According to PBEsol, Zr2CO in R-3m (at 7.5 GPa) has an electronic density of states near the Fermi level (within about 0.2 eV) of 0.286 states/eV per atom and an average band velocity magnitude at E_F of 7.185 10⁵ m/s.
At the PBEsol+D3 level, RbMg2AsSe in I-4m2 (-1.5% biaxial strain in the (001) plane) shows a softest optical mode frequency at q = 0 (negative if unstable) of 46.98 cm^-1.
According to r2SCAN, MgZn3O4 in Pm (+1.5% biaxial strain in the (010) plane) has a longest Mg–X distance (X = first-shell neighbor) of 1.983 Å and a strain perpendicular to the (010) plane of -1.271 %.
At the PET-OMAD-S (machine-learned potential) level, Li2La2Ti3Se10 in I4/mmm (at 4 GPa) shows an average volume per atom of 20.4 Å³/atom.
At the MACE-MPA-0 (machine-learned potential) level, Ba2AsTaO6 in Pmm2 shows an average volume per atom of 15.2 Å³/atom.
At the r2SCAN level, PtCu5Al2 in R-3m shows an average volume per atom of 12.6 Å³/atom.
At the PBE level, CoNiGeSi in Pmc21 (-1.5% biaxial strain in the (100) plane) shows an a-axis length of 3.348 Å, a lattice constant b of 5.817 Å, a cell parameter along the c axis of 5.205 Å, a mass density of 7.152 g/cm3, an average nearest-neighbor distance of 2.302 Å and a smallest first-neighbour distance of silicon of 2.286 Å.
According to SCAN, Sn2Ge5Si in R3m (-2% biaxial strain in the (0001) plane) has an electronic density of states near the Fermi level (within about 0.2 eV) of 0.174 states/eV per atom.
At the EAM (force field) level, PtCu4 in Immm (+2.4% biaxial strain in the (001) plane, other dimensions held) (remark: doubtful: it relaxed to a cell whose proportions differ from the given one's by over 8%) shows an E_strained − E_unstrained of 11.97 meV/atom and an average in-plane stress (tensile positive) of 6.041 GPa.
Experiment gives PbVO3 (P4mm) a volume of 13.45 Å³/atom (90 K, diffraction). At the PBE+D3(BJ) level, PbVO3 in P4mm (spins ferromagnetic) shows an average volume per atom of 13.7 Å³/atom.
At the MACE-MPA-0 (machine-learned potential) level, Ga2PCl in P3m1 (remark: doubtful: it includes the strain energy of another functional's geometry) shows a formation energy per atom of -0.34 eV/atom.
When ZrS2 (P-3m1) is measured, the formation enthalpy is -573 kJ/mol (powder, assessed value from the OECD NEA thermochemical review). According to PBE+D3(BJ), ZrS2 in I41/amd has a formation energy per atom of -1.55 eV/atom.
According to PW91, Sr2HfMnO6 in P4/mmm (remark: not the ground state; doubtful) has an electronic density of states near the Fermi level (within about 0.2 eV) of 0.147 states/eV per atom and a DOS spin polarization near E_F of 74.75 %.
According to GFN1-xTB (tight binding), NbSi4C3Ge2 in P3m1 has an average volume per atom of 14.6 Å³/atom.
According to PBEsol, ordered NiGe0.25Si0.75 in R3 has a mass density of 7.045 g/cm3, an average nearest-neighbor distance of 2.361 Å, an a-axis length of 6.363 Å, a cell parameter along the c axis of 7.899 Å and an avg. NN distance at the Ni site (13 neighbors) of 2.588 Å.
According to LDA, a 2D sheet of ordered GeSe0.5Te0.5 (+3% biaxial strain in its plane) has an EA of 4.07 eV.